Computed values

formula  space group  system  functional  remark  result  experimental value
triclinic lead tin selenide (Pb<sub>5</sub>Sn<sub>2</sub>Se<sub>7</sub>)  P-1, no. 2  neutral selenium monovacancy (next to 5 Pb and 1 Sn), 28-atom cell, from the pure elements  optB88-vdW  doubtful: it includes the strain energy of another functional's geometry  energy of formation 2.2 eV  -
tetragonal intermetallic Ca<sub>2</sub>Ag  I4/mmm, no. 139  lithium replacing silver, 1 in 9  rMS-RPBEl  doubtful: it includes the strain energy of another functional's geometry  ΔE<sub>sub</sub> 0.6 eV  -
monoclinic intermetallic Y<sub>3</sub>Ir<sub>2</sub>Ga<sub>9</sub>  C2/m, no. 12  neutral oxygen in an interstitial position, 28-atom cell  hybrid DFT (HSE06)  -  DOS within ~0.4 eV of E<sub>F</sub> 0.204 states/eV per atom  -
Ru2Co2NiSi10  C2/m  (110) surface, 9.1 Å film  PET-OMat-S (machine-learned potential)  -  E<sub>surf</sub> 1.5 J m-2  -
intermetallic Ru<sub>2</sub>Co<sub>2</sub>NiAl<sub>5</sub>  -  film with its surfaces parallel to the (11-20) planes, about 8 Å thick (on the ordered crystal's own axes), with Si for the outermost Al  HISS  -  DOS within ~0.2 eV of E<sub>F</sub> 0.196 states/eV per atom; spin polarization near E<sub>F</sub> 20.15 %  -
tetragonal Cu<sub>2</sub>MnSiSe<sub>4</sub>  I-42m, no. 121  -  PBEsol+U  -  maximum site-projected spin moment 4.531 μB  -
Y2CrMnO6  P21/c  (010) surface, 5.6 Å film  r2SCAN+rVV10  not the ground state  ionization energy 4.6 eV  -
Ga2AsSb  Pmn21  Si substituting for Ga (next to 1 As and 3 Sb), 1 in 16  hybrid DFT (HSE06)  doubtful: it includes the strain energy of another functional's geometry  ΔE<sub>sub</sub> 1.8 eV  -
hexagonal titanium(II) sulfide  P-6m2, no. 187  nitrogen replacing sulfur, 1 in 18  hybrid DFT (HSE06)  -  DOS within ~0.4 eV of E<sub>F</sub> 0.187 states/eV per atom  -
Pt2Sn3  P63/mmc  -  mBEEF  -  DOS within ~0.4 eV of E<sub>F</sub> 0.302 states/eV per atom  -
tetragonal cesium manganese iodide (Cs<sub>3</sub>MnI<sub>5</sub>)  I4/mcm, no. 140  neutral cesium monovacancy (11-fold site), 36-atom cell  r2SCAN+rVV10  -  total spin magnetic moment of the cell 19 μB; maximum site-projected spin moment 4.483 μB  -
ilmenite nickel(II) titanate  -  -  MN15  not the ground state  calculated widest band gap in the vicinity of the Fermi level 5.526 eV; calculated energy separation between the highest filled and lowest empty states 5.526 eV; maximum site-projected spin moment 1.672 μB  ordered moment 2.25 μB (powder, for Ni, neutron diffraction)